Simulation summary

IrCoAgAl in F-43m was studied in r2SCAN, where its net magnetization equals 0.43 μB/atom.
AuCuCd2Pb2 in F222 (uniaxial strain ∥ [001]: -3%) was studied in PBE, where its longest Pb bond length in the first coordination shell equals 3.894 Å.
GaAl$_{2}$As$_{3}$ in P3m1 was studied in r2SCAN, where its calculated band gap equals 1.59 eV.
Fe$_{3}$Ni$_{3}$Si$_{2}$ in Pmmm (+2% biaxial strain in the (100) plane, other dimensions held) was studied in MACE-MPA-0 (machine-learned potential), where its strain-induced change in total energy equals 10.29 meV/atom and its direction-averaged in-plane stress σ$_{ip}$ (positive for tension) equals 7.069 GPa.
ZrSiC$_{2}$ in P6$_{3}$mc was studied in MACE-MPA-0 (machine-learned potential), where its V/N equals 13.5 Å3/atom.
In6Se7 in P21/m (-2% uniaxial strain along [100]) was studied in r2SCAN, where its V/N equals 26.2 Å3/atom. Measurements on unstrained In6Se7 (P21) find a volume of 25.55 Å³/atom (diffraction).
Within PET-OMat-S (machine-learned potential), AuInSn2 in P-3m1 is found to have a minimum optical phonon frequency ω$_{min}$ at the Γ point (imaginary modes negative) of 38.57 cm^-1.
Al$_{3}$GaN$_{4}$ in Pm$\bar{3}$m (at 6 GPa) was studied in PET-OMat-S (machine-learned potential), where its V/N equals 8.6 Å3/atom.
Hf$_{3}$ZrNb$_{2}$N$_{6}$ in P$\bar{3}$m1 was studied in r2SCAN, where its formation energy equals -1.74 eV atom⁻¹.
Within PBE, Sc2V2CoCu in P4/mmm is found to have an electronic DOS in a window of about ±0.2 eV centered on the Fermi energy of 0.749 states/eV per atom, a near-E$_{F}$ spin polarization of 5.25 % and a largest atomic spin magnetic moment of 0.747 Bohr magnetons.
Sr$_{2}$HfTiO$_{6}$ in P4/mmm was studied in revPBE, where its V/N equals 13.5 Å3/atom.
Within r2SCAN+rVV10, W4S3Se5 in Pm is found to have a calculated smallest direct gap of 1.304 eV.